DFT results

Within HSE06, BaSrAsI (R3m) (+1.6% biaxial strain in the (11-20) plane) is found to have a unit cell dimension a of 4.771 Å, a c-axis length of 24.72 Å, a ρ_calc of 4.419 g/cm^3, a mean NN distance of 3.273 Å, a distance from iodine to the closest atom in its first coordination shell of 3.606 Å and a maximum first-shell I–neighbour separation r_max of 3.795 Å.
Within r²SCAN, intermetallic Ag₄In (I4/m) is found to have a unit cell dimension a of 6.581 Å, a c-axis length of 4.188 Å, a ρ_calc of 10.00 g/cm^3, a mean NN distance of 2.918 Å and a mean interatomic distance between silver and its 12 nearest neighbouring atoms of 2.948 Å.
As measured, ZnGeP2 (chalcopyrite, I-42d) has a density of 4.17 g/cm³. Within HSE06, zinc germanium phosphide (C222) is found to have a unit cell dimension a of 5.390 Å, a b-axis lattice constant of 5.391 Å, a c-axis length of 5.525 Å, a ρ_calc of 4.136 g/cm^3, a mean NN distance of 2.354 Å and a mean interatomic distance between germanium and its 4 nearest neighbouring atoms of 2.354 Å.
Within r²SCAN, titanium vanadium silicide (Ti₂VSi₂) (P4/mbm) is found to have a unit cell dimension a of 6.446 Å, a c-axis length of 3.473 Å, a ρ_calc of 4.668 g/cm^3, a mean NN distance of 2.453 Å, a distance from titanium to the closest atom in its first coordination shell of 2.507 Å and a maximum first-shell Ti–neighbour separation r_max of 2.622 Å.
Within PBEsol, intermetallic RuAu (Fddd) is found to have a unit cell dimension a of 5.506 Å, a b-axis lattice constant of 5.513 Å, a c-axis length of 7.903 Å, a ρ_calc of 16.50 g/cm^3, a mean NN distance of 2.753 Å and a mean interatomic distance between ruthenium and its 12 nearest neighbouring atoms of 2.768 Å.
Within rVV10, ErSBr (Pmmn) (remark: doubtful) is found to have a unit cell dimension a of 4.093 Å and a c-axis length of 7.847 Å.
Within r²SCAN, intermetallic PtNiAl₂ (Cm) is found to have a unit cell dimension a of 8.825 Å, a b-axis lattice constant of 3.118 Å, a c-axis length of 4.096 Å, a ρ_calc of 9.543 g/cm^3, a mean NN distance of 2.515 Å and an interaxial angle β in the conventional cell of 108.1 deg.
In experiments on Cu3Sn (Pmmn), a = 4.32, b = 5.49, c = 4.74 Å (diffraction, on the paper's own axes). In experiments on unstrained Cu3Sn (orthorhombic Cu3Ti type, Pmmn), the density is 8.9 g/cm³. ε-Cu₃Sn (Pmmn) ((010)-plane biaxial strain: -3.6%) was studied in r²SCAN, where its unit cell dimension a equals 4.127 Å, its b-axis lattice constant equals 5.747 Å, its c-axis length equals 4.616 Å, its ρ_calc equals 9.384 g/cm^3, its mean NN distance equals 2.581 Å and its distance from tin to the closest atom in its first coordination shell equals 2.656 Å.
Within r²SCAN, Cu₂In₂SO₃ (Cm) is found to have a unit cell dimension a of 11.68 Å, a b-axis lattice constant of 3.445 Å, a c-axis length of 5.833 Å and an interaxial angle β in the conventional cell of 90.83 deg.
Experimentally, LiCa4B3N6 (Im-3m) has a = 7.115 Å (diffraction) and a density of 2.626 g/cm³ (cubic, X-ray density). Within HSE06, LiCa₄B₃N₆ (Im3̄m) is found to have a unit cell dimension a of 7.100 Å, a ρ_calc of 2.633 g/cm^3 and a mean NN distance of 1.742 Å.
Within r²SCAN, Li₂YO₆I (R3̄) (at 16 gigapascals) is found to have a unit cell dimension a of 4.939 Å, a c-axis length of 14.68 Å, a ρ_calc of 5.231 g/cm^3, a mean NN distance of 1.882 Å, a distance from lithium to the closest atom in its first coordination shell of 1.848 Å and a maximum first-shell Li–neighbour separation r_max of 1.848 Å.
Cr3WSb8 (P422) was studied in r²SCAN, where its unit cell dimension a equals 6.625 Å, its c-axis length equals 5.975 Å, its ρ_calc equals 8.320 g/cm^3, its mean NN distance equals 2.875 Å, its distance from chromium to the closest atom in its first coordination shell equals 2.897 Å and its maximum first-shell Cr–neighbour separation r_max equals 2.988 Å.
K₃Na₆As₂P (Immm) ((010)-plane biaxial strain: +3%) was studied in HSE06, where its unit cell dimension a equals 5.327 Å, its b-axis lattice constant equals 7.155 Å, its c-axis length equals 15.97 Å, its ρ_calc equals 2.379 g/cm^3, its mean NN distance equals 3.174 Å and its distance from potassium to the closest atom in its first coordination shell equals 3.173 Å.
Within r²SCAN, Al₅As₄Sb (I4̄) (+0.8% axial strain in the [001] direction) is found to have a unit cell dimension a of 9.106 Å, a c-axis length of 5.824 Å, a ρ_calc of 3.826 g/cm^3, a mean NN distance of 2.482 Å, a distance from arsenic to the closest atom in its first coordination shell of 2.463 Å and a maximum first-shell As–neighbour separation r_max of 2.476 Å.
In the lab, CaSnO3 (perovskite type, Pnma) shows a density of 5.572 g/cm³ (X-ray cell volume). Within r²SCAN, post-perovskite calcium stannate is found to have a unit cell dimension a of 3.131 Å, a b-axis lattice constant of 10.38 Å, a c-axis length of 7.547 Å, a ρ_calc of 5.602 g/cm^3 and a mean NN distance of 2.130 Å.
WSi₃C₄ (Amm2) ((001)-plane biaxial strain: -1.5%) was studied in r²SCAN, where its unit cell dimension a equals 3.023 Å, its b-axis lattice constant equals 6.252 Å, its c-axis length equals 9.249 Å, its ρ_calc equals 6.006 g/cm^3, its mean NN distance equals 1.890 Å and its distance from silicon to the closest atom in its first coordination shell equals 1.864 Å.
Within r²SCAN, thallium thorium tin sulfide (Tl₂ThSnS₄) (P2/m) is found to have a unit cell dimension a of 7.294 Å, a b-axis lattice constant of 4.199 Å, a c-axis length of 7.742 Å, a ρ_calc of 6.528 g/cm^3, a mean NN distance of 2.918 Å and an interaxial angle β in the conventional cell of 107.8 deg.
Experiment gives Cs2PuCl6 (P-3m1) a = 7.43, c = 6.03 Å (K2GeF6 type, powder). dicesium hexachloroplutonate (P3̄m1) was studied in PBEsol, where its unit cell dimension a equals 7.371 Å, its c-axis length equals 6.029 Å, its ρ_calc equals 4.230 g/cm^3, its mean NN distance equals 2.816 Å and its mean nearest-neighbor distance dNN(Cl) equals 2.570 Å.
Within HSE06, barium tin lead oxide (Ba₂SnPbO₆) (C2/m) (-1% axial strain in the [100] direction) is found to have a unit cell dimension a of 10.16 Å, a b-axis lattice constant of 5.939 Å, a c-axis length of 5.947 Å, a ρ_calc of 7.877 g/cm^3, a mean NN distance of 2.200 Å and a distance from barium to the closest atom in its first coordination shell of 2.723 Å.
Within r2SCAN+D3(BJ), HfZr₃Se₆Te₂ (P3m1) ((0001)-plane biaxial strain: +1.5%) is found to have a unit cell dimension a of 3.881 Å, a c-axis length of 25.19 Å, a ρ_calc of 5.971 g/cm^3, a mean NN distance of 2.730 Å, a distance from tellurium to the closest atom in its first coordination shell of 2.886 Å and a maximum first-shell Te–neighbour separation r_max of 2.912 Å.
barium titanium nitride (BaTiN₂) (I4̄2d) was studied in HSE06, where its unit cell dimension a equals 5.756 Å, its c-axis length equals 8.156 Å, its ρ_calc equals 5.241 g/cm^3 and its mean NN distance equals 2.128 Å.
In₅N₂PAs₂ (R3m) ((0001)-plane biaxial strain: +2.4%) was studied in r²SCAN, where its unit cell dimension a equals 4.055 Å, its c-axis length equals 48.61 Å, its ρ_calc equals 5.634 g/cm^3, its mean NN distance equals 2.379 Å, its distance from arsenic to the closest atom in its first coordination shell equals 2.566 Å and its maximum first-shell As–neighbour separation r_max equals 2.648 Å.
yttrium nickel germanide (YNi₄Ge) (Cmmm) was studied in r²SCAN, where its unit cell dimension a equals 5.002 Å, its b-axis lattice constant equals 8.302 Å, its c-axis length equals 3.966 Å, its ρ_calc equals 7.992 g/cm^3, its mean NN distance equals 2.477 Å and its mean interatomic distance between yttrium and its 18 nearest neighbouring atoms equals 3.044 Å.
Within r²SCAN, intermetallic Ta₂W₂Ru (I4/mmm) is found to have a unit cell dimension a of 3.184 Å, a c-axis length of 16.00 Å, a ρ_calc of 17.02 g/cm^3 and a mean NN distance of 2.742 Å.
RbAgSeTe2 (C2/c) was studied in r²SCAN, where its unit cell dimension a equals 7.028 Å, its b-axis lattice constant equals 11.17 Å, its c-axis length equals 8.703 Å, its ρ_calc equals 5.254 g/cm^3, its mean NN distance equals 2.882 Å and its interaxial angle β in the conventional cell equals 102.5 deg.
Ti2MoPd (P4/mmm) was studied in r²SCAN, where its unit cell dimension a equals 3.166 Å, its c-axis length equals 6.233 Å, its ρ_calc equals 7.922 g/cm^3 and its mean NN distance equals 2.709 Å.
As measured, NbSe2 (P63/mmc) has a density of 6.3 g/cm³. Within r2SCAN+D3(BJ), niobium diselenide (R3̄m) is found to have a unit cell dimension a of 3.474 Å, a ρ_calc of 6.210 g/cm^3, a mean NN distance of 2.599 Å and a mean interatomic distance between niobium and its 6 nearest neighbouring atoms of 2.599 Å.
Measurements on N2O (solid, Pa-3) find a density of 1.605 g/cm³ (78 K). nitrous oxide (Pnma) was studied in HSE06+D3, where its unit cell dimension a equals 6.096 Å, its b-axis lattice constant equals 5.776 Å, its c-axis length equals 5.471 Å, its ρ_calc equals 1.517 g/cm^3, its mean NN distance equals 1.145 Å and its distance from oxygen to the closest atom in its first coordination shell equals 1.187 Å.
Within r²SCAN, Hf₃ZrGe₄Sb₄ (I4mm) (at 3 gigapascals) is found to have a unit cell dimension a of 5.334 Å, a c-axis length of 17.11 Å, a ρ_calc of 9.580 g/cm^3, a mean NN distance of 2.808 Å, a distance from hafnium to the closest atom in its first coordination shell of 2.841 Å and a maximum first-shell Hf–neighbour separation r_max of 3.110 Å.
Within r²SCAN, La₂SeO₅ (Aem2) (at 8 gigapascals) is found to have a unit cell dimension a of 10.80 Å, a b-axis lattice constant of 16.13 Å, a c-axis length of 5.572 Å, a ρ_calc of 5.977 g/cm^3, a mean NN distance of 1.963 Å and a distance from oxygen to the closest atom in its first coordination shell of 1.679 Å.
cobalt aluminum germanide (CoAlGe) (P4/nmm) was studied in r²SCAN, where its unit cell dimension a equals 3.923 Å, its c-axis length equals 5.482 Å, its ρ_calc equals 6.241 g/cm^3, its mean NN distance equals 2.450 Å, its distance from aluminum to the closest atom in its first coordination shell equals 2.467 Å and its maximum first-shell Al–neighbour separation r_max equals 2.949 Å.
Within r²SCAN, In2Ga2Al3As7 (R3m) is found to have a unit cell dimension a of 4.098 Å, a c-axis length of 70.42 Å, a ρ_calc of 4.741 g/cm^3 and a mean NN distance of 2.476 Å.